DFT results

S₂Sb₂Se (space group R3̄m), -0.75% biaxial strain in the (0001) plane
functional: optB86b-vdW
mean atomic volume: 25 Å^3/atom

Cl₅CsGaK (space group Imm2)
functional: PET-OMat-S (machine-learned potential)
mean atomic volume: 34 Å^3/atom

Be₂HgTe₄Zn (space group P3m1)
functional: HSE06
mean atomic volume: 27 Å^3/atom

SnV (space group P6/mmm)
functional: PET-OMAD-S (machine-learned potential)
mean atomic volume: 19 Å^3/atom

AlAsGaN (space group R3m)
functional: PET-OMat-S (machine-learned potential)
mean atomic volume: 17 Å^3/atom

stannite-type CuMn2InSe4 (space group I-42m), -0.75% biaxial strain in the (001) plane
functional: PBEsol
mean atomic volume: 23 Å^3/atom

Sr2Bi2O7 (space group Imma), +0.5% biaxial strain in the (010) plane
functional: HSE06
mean atomic volume: 15 Å^3/atom

chalcopyrite As₂SiZn, at 1 GPa
functional: SevenNet-0 (machine-learned potential)
mean atomic volume: 22 Å^3/atom

As₄HgSr₄Zn₃ (space group P1)
functional: PBE0
mean atomic volume: 26 Å^3/atom

AgS₂Sc (space group I4̄2d)
functional: r2SCAN
mean atomic volume: 24 Å^3/atom

Se (space group C2/m)
functional: r2SCAN+D4
mean atomic volume: 29 Å^3/atom
experiment: Se (P21/c): volume 29.81 Å³/atom (299 K, diffraction)

InN₄Sc₂Y (space group Pmm2), +2% biaxial strain in the (010) plane
functional: PBEsol
mean atomic volume: 13 Å^3/atom

InIrRhTi (space group I4̄m2), +0.5% biaxial strain in the (001) plane
functional: SCAN+rVV10
mean atomic volume: 15 Å^3/atom

Na₂Rb₂Se₄Ti (space group C222)
functional: PET-MAD-S 1.6 (machine-learned potential)
mean atomic volume: 34 Å^3/atom

Al₂AuCaGa (space group I4mm)
functional: WC
mean atomic volume: 20 Å^3/atom

BaSn₂Te₃ (space group P3̄m1)
functional: TM
mean atomic volume: 35 Å^3/atom

SrLaAuSTe2 (space group Cmcm), -0.8% biaxial strain in the (001) plane
functional: r2SCAN
mean atomic volume: 29 Å^3/atom

Cl₆LiNa₂Rh (space group R3)
functional: HSE06
mean atomic volume: 24 Å^3/atom

CsRbNa2Cd2O4 (space group Cm)
functional: r2SCAN+D3(BJ)
mean atomic volume: 19 Å^3/atom

Al₄CdP₄Te (space group R3m), -1% uniaxial strain along [11-20]
functional: HISS
mean atomic volume: 22 Å^3/atom

rock-salt SnTe (space group Fm3̄m)
functional: PET-MAD-S 1.6 (machine-learned potential)
mean atomic volume: 33 Å^3/atom
experiment: volume 31.55 Å³/atom (diffraction)

O₄ScTa (space group C2/m)
functional: PBEsol
mean atomic volume: 14 Å^3/atom

Pb₂SSe₂Sn₂Te (space group Cm), +3% biaxial strain in the (001) plane
functional: r2SCAN
mean atomic volume: 30 Å^3/atom

PTa (space group P6̄2m)
functional: PBEsol
mean atomic volume: 18 Å^3/atom